## δ-WN (P-6m2, no. 187), uniaxial strain ∥ [1-100]: +1.6%, transverse dimensions constant
LDA results
electronic density of states near the Fermi level (within about 0.2 eV): 0.488 states/eV per atom
average Fermi velocity: 7.300 10⁵ m/s
energy relative to the unstrained structure: 5.574 meV/atom
uniaxial stress σ (positive in tension): 10.97 GPa

## LaNiO3 (R-3c)
r2SCAN results
electronic density of states near the Fermi level (within about 0.2 eV): 0.301 states/eV per atom

## TiPt2NiSi4 (Pm), +2.4% biaxial strain in the (010) plane
PBEsol results
electronic density of states near the Fermi level (within about 0.2 eV): 0.647 states/eV per atom
energy relative to the unstrained structure: 9.557 meV/atom
mean in-plane normal stress in the tension-positive convention: 3.814 GPa

## NiPt2ZrSi4 (Pm, no. 6)
r2SCAN results
electronic density of states near the Fermi level (within about 0.2 eV): 0.489 states/eV per atom

## GaAl2PN4 (Pmm2)
r²SCAN+D3(BJ) results
electronic density of states near the Fermi level (within about 0.2 eV): 0.110 states/eV per atom

## VTaH (Cm, no. 8)
PW91 results
electronic density of states near the Fermi level (within about 0.2 eV): 0.618 states/eV per atom
average Fermi velocity: 4.498 10⁵ m/s

## Ir3LaSi2 (P6/mmm, no. 191)
r2SCAN results
remark: doubtful
electronic density of states near the Fermi level (within about 0.2 eV): 0.291 states/eV per atom

## CoFeSe2 (P-4m2)
LDA results
remark: doubtful
electronic density of states near the Fermi level (within about 0.2 eV): 0.489 states/eV per atom

## GaHg2BC2 (P-6m2, no. 187)
PBE results
electronic density of states near the Fermi level (within about 0.2 eV): 0.429 states/eV per atom

## InSb (Pmmn), +1% biaxial strain in the (100) plane
revPBE+D3(BJ) results
electronic density of states near the Fermi level (within about 0.2 eV): 0.600 states/eV per atom
average Fermi velocity: 8.218 10⁵ m/s
energy relative to the unstrained structure: 1.835 meV/atom
mean in-plane normal stress in the tension-positive convention: 0.228 GPa

## Al2Nb (I4/mmm, no. 139), same cell size and shape as MoAl2
r2SCAN results
electronic density of states near the Fermi level (within about 0.2 eV): 1.000 states/eV per atom
average Fermi velocity: 3.455 10⁵ m/s

## 1T'-TaTe2 (C2/m)
LDA results
electronic density of states near the Fermi level (within about 0.2 eV): 0.371 states/eV per atom

## PdCoFe (Imm2, no. 44)
revTPSS results
electronic density of states near the Fermi level (within about 0.2 eV): 1.018 states/eV per atom
average Fermi velocity: 2.749 10⁵ m/s
degree of spin polarisation around E_F: -72.60 %
maximum atom-resolved spin moment: 2.801 μ_B

## GeBiInTe4 (I-4m2, no. 119)
LDA results
remark: doubtful
electronic density of states near the Fermi level (within about 0.2 eV): 0.477 states/eV per atom

## TiZr2HfN4 (Pmm2, no. 25), biaxial ε_∥ = -1.5%, (001) plane
LDA results
electronic density of states near the Fermi level (within about 0.2 eV): 0.347 states/eV per atom

## NbWO5 (I4mm), at 4.5 GPa
PBEsol results
electronic density of states near the Fermi level (within about 0.2 eV): 0.261 states/eV per atom

## Pd3Co3GeSi2 (P-6)
PBEsol results
electronic density of states near the Fermi level (within about 0.2 eV): 0.911 states/eV per atom
degree of spin polarisation around E_F: -45.20 %
maximum atom-resolved spin moment: 0.535 μ_B

## rhombohedral FeBiO3 (R3c, no. 161), [0001] axis strained uniaxially by +1.6%
PW91 results
remark: not the ground state
electronic density of states near the Fermi level (within about 0.2 eV): 0.640 states/eV per atom
degree of spin polarisation around E_F: -57.20 %
maximum atom-resolved spin moment: 3.243 μ_B
experiment: FeBiO3 (R3c): ordered moment = 3.9 μB (for Fe, give or take 0.2, including the spin that spreads onto neighbouring oxygen, at 5 K, by inelastic neutron scattering, on a single crystal)

## Y2PN (P4/mmm)
PBE results
electronic density of states near the Fermi level (within about 0.2 eV): 0.069 states/eV per atom

## Co3Fe (Pm-3m, no. 221)
PBE results
electronic density of states near the Fermi level (within about 0.2 eV): 1.019 states/eV per atom
degree of spin polarisation around E_F: -68.08 %
maximum atom-resolved spin moment: 2.605 μ_B
structural energy difference relative to the Pmm2 form: -32.22 meV/atom

## Ti2Si3C3Sn2 (R3m, no. 160)
rev-vdW-DF2 results
electronic density of states near the Fermi level (within about 0.2 eV): 0.495 states/eV per atom
degree of spin polarisation around E_F: 9.75 %
maximum atom-resolved spin moment: 0.360 μ_B

## 1T-TiSe2 (P-3m1)
LDA results
electronic density of states near the Fermi level (within about 0.2 eV): 0.327 states/eV per atom
average Fermi velocity: 4.506 10⁵ m/s

## SrZrPd4As2 (R-3m), at 2 GPa
PBEsol results
electronic density of states near the Fermi level (within about 0.2 eV): 0.203 states/eV per atom

## InN (P-6m2)
PBEsol+SOC results
electronic density of states near the Fermi level (within about 0.2 eV): 0.200 states/eV per atom
average Fermi velocity: 4.111 10⁵ m/s